First-principles data

At the HSE06 level, La2Br4ICl (space group #38) (remark: doubtful: it relaxed to a cell whose proportions differ from the given one's by over 8%) shows an average volume per atom of 36.7 Å^3/atom.
At the PET-OMAD-S (machine-learned potential) level, GePb3SiC4Sn (space group P1) shows an average volume per atom of 17.8 Å^3/atom.
According to PBEsol+D3(BJ), LiBC (space group P-6m2) has an average volume per atom of 7.4 Å^3/atom.
At the HSE06 level, TiNbAu (space group #129) (at 8 GPa) shows an average volume per atom of 16.4 Å^3/atom.
According to EAM (force field), Fe3Ni2 (space group #139) has an average volume per atom of 11.4 Å^3/atom.
At the PBEsol level, Sr2PtAu (space group #123) shows an average volume per atom of 25.1 Å^3/atom.
At the r2SCAN level, Mg3Ga (space group Pm-3m) shows an average volume per atom of 20.1 Å^3/atom.
According to r2SCAN, Al3Pt (space group #221) has an average volume per atom of 14.8 Å^3/atom.
According to PBEsol, Zn5S2Se2Te (space group #160) (+1.5% equibiaxial strain in (10-10)) has an average volume per atom of 22.5 Å^3/atom.
According to PBEsol, In3AlAs2Sb2 (space group #35) has an average volume per atom of 29.9 Å^3/atom.
At the HSE06 level, RbTlGe2Cl6 (space group #146) shows an average volume per atom of 34.9 Å^3/atom.
At the LDA level, Mg4Sb2O (space group #139) shows an average volume per atom of 18.4 Å^3/atom.
According to PET-OMat-S (machine-learned potential), In3GaAlP5 (space group Cm) has an average volume per atom of 24.0 Å^3/atom.
According to LDA, InAu2Sb (space group #166) (remark: doubtful: it relaxed to a cell whose proportions differ from the given one's by over 8%) has an average volume per atom of 21.5 Å^3/atom.
At the r2SCAN+SOC level, Ti4TaV3Mn2 (space group #38) (+3% [100] uniaxial strain) shows an average volume per atom of 14.6 Å^3/atom.
At the PET-OMAD-S (machine-learned potential) level, TaWSi2C4 (space group #156) shows an average volume per atom of 11.9 Å^3/atom.
According to revTPSS, GeSi2 (space group #74) (-0.5% [010] uniaxial strain) has an average volume per atom of 21.0 Å^3/atom.
Experiment gives ZnCN2 (I-42d) a volume of 13.16 Å³/atom (293 K, diffraction). According to HSE06, zinc cyanamide (ZnCN2) (space group #166) has an average volume per atom of 10.8 Å^3/atom.
At the PBEsol level, KLi2AsBr6 (space group #148) shows an average volume per atom of 30.1 Å^3/atom.
At the r2SCAN level, Na2InGaTe4 (space group #121) shows an average volume per atom of 36.2 Å^3/atom.
According to r2SCAN+D3(BJ), LaAuSn (space group P63mc) (-2% biaxial strain in the (0001) plane) has an average volume per atom of 25.6 Å^3/atom.
At the r2SCAN+D3(BJ) level, ZrTi3Te8 (space group R-3m) shows an average volume per atom of 29.0 Å^3/atom.
As measured, unstrained WP2 (Cmc21) has a volume of 14.64 Å³/atom (diffraction). According to MACE-MPA-0 (machine-learned potential), WP2 (space group Cmc21) (+2% biaxial strain in the (100) plane) has an average volume per atom of 15.0 Å^3/atom.
According to HSE06, InBSb2 (space group #115) (+1% [100] uniaxial strain) has an average volume per atom of 25.7 Å^3/atom.
At the r2SCAN level, Ni2CuAl (space group #69) shows an average volume per atom of 11.2 Å^3/atom.
At the PET-OMAD-S (machine-learned potential) level, tantalum tetraboride (TaB4) (space group #194) shows an average volume per atom of 8.6 Å^3/atom.
At the r2SCAN level, SrCa2I6 (space group P-6) shows an average volume per atom of 36.1 Å^3/atom.
At the mBEEF level, TiNb2Mo3 (space group #65) shows an average volume per atom of 16.0 Å^3/atom.
At the LDA level, CdPb3SSeTe2 (space group #8) shows an average volume per atom of 29.0 Å^3/atom.
According to PET-OMat-S (machine-learned potential), InAl3Sb4 (space group #121) has an average volume per atom of 31.7 Å^3/atom.
Experiment gives unstrained MgAl2O4 (Fd-3m) a volume of 9.42 Å³/atom (diffraction). At the PBEsol level, magnesium aluminate (MgAl2O4) (space group #63) (+1% [001] uniaxial strain) shows an average volume per atom of 8.6 Å^3/atom.
According to PET-MAD-S 1.6 (machine-learned potential), Mg4CuGa (space group #97) (-1.5% equibiaxial strain in (100)) has an average volume per atom of 18.7 Å^3/atom.